DFT results

MoSSe (space group P3m1) was studied in rVV10, where its cell volume per atom equals 20 Å³ per atom.
Within PBE+D3(BJ), Bi1 Ir2 Nb1 S8 (space group Pmn2_1) is found to have a heat of formation of -0.6 eV atom⁻¹.
Within DFT-r2SCAN, Br6 Ir1 Ti1 (space group C2/c) is found to have a highest spin magnetic moment among all atomic sites of 0.843 μB.
Within DFT-PBEsol, antiperovskite Co3SnC (space group Pm-3m) (ferromagnetic) is found to have a net spin moment of 0.3 μB per atom.
Within HSE06@PBE, ordered MoS0.5Se1.5 (space group P-3m1) (biaxially strained by -0.8% in the (0001) plane) is found to have a calculated band gap of 0.9 eV.
Within PW91, Fe2 P1 (space group Fm-3m) is found to have a near-Fermi-level density of states (DOS, window half-width ≈ 0.2 eV) of 1.060 states/eV per atom, an average vF of 3.440 10⁵ m/s, a spin polarization near EF of -60.18 % and a highest spin magnetic moment among all atomic sites of 0.998 μB. In experiments on Fe2 P1 (P-62m), the ordered moment is 2.2 μB (for Fe, the largest, at the site with five P neighbours, by neutron diffraction).
TiVO4 (space group P-421m) (+2% uniaxial strain along [110], other dimensions held) was studied in DFT-PBEsol, where its mean nearest-neighbour distance equals 1.873 Å, its shortest Ti–X distance (X in the first shell) equals 1.863 Å and its longest Ti bond length in the first coordination shell equals 2.092 Å.
Within DFT (LDA), a 2D form of ordered In0.5Ga0.5Se (biaxial strain ε∥ = +4%) (remark: doubtful) is found to have an ionization potential (IP) of 5.9 eV.